AlN (space group Fm-3m) (-3% biaxial strain in the (110) plane, other dimensions held) was studied in PBEsol+D3, where its energy difference ΔE with respect to the unstrained lattice equals 35.70 meV atom⁻¹ and its average in-plane stress (tensile positive) equals -24.92 GPa.
Within PET-OMAD-S+D3(BJ) (machine-learned potential), zinc blende mercuric telluride (ε_[111] = +1%, uniaxial) is found to have a mean atomic volume of 33.4 Å³ per atom. In experiments on unstrained HgTe (F-43m), the volume is 33.85 Å³/atom (diffraction).
MgV2Br6 (space group C2/m) was studied in r2SCAN+D3(BJ) (remark: not the ground state), where its mean atomic volume equals 25.8 Å³ per atom.
Within HSE06, Pt2CuZn (space group Pmmm) is found to have a density of states N(E) averaged over approximately E_F ± 0.2 eV of 0.263 states/eV per atom, a Fermi velocity averaged over the Fermi surface of 9.433 10⁵ m/s, an isotropic shear modulus μ (Hill approximation) of 62.74 GPa, a Young's modulus E in the Hill approximation of 169.6 GPa, a Voigt-Reuss-Hill Poisson ratio ν_VRH of 0.352 and a v_L (polycrystal) of 4.211 km s⁻¹.
Within PBEsol, Al5N2As2Sb (space group R3m) (using the Ga5N2As2Sb cell parameters) (remark: doubtful) is found to have a density of states N(E) averaged over approximately E_F ± 0.2 eV of 0.114 states/eV per atom.
ordered AlAs0.2Sb0.8 (space group Cm) was studied in PBEsol, where its mean atomic volume equals 27.8 Å³ per atom.
ZnGa2Se3Te (space group P1) was studied in PET-OMAD-S (machine-learned potential), where its enthalpy of formation equals -0.54 eV per atom.
Within LAK, Li4Sr3SnGeN6 (space group Cm) (remark: doubtful: it includes the strain energy of another functional's geometry) is found to have a ΔH_mix relative to Li4Sr3Ge2N6 (C2/m) and Li4Sr3Sn2N6 (C2/m) of 5.520 meV atom⁻¹.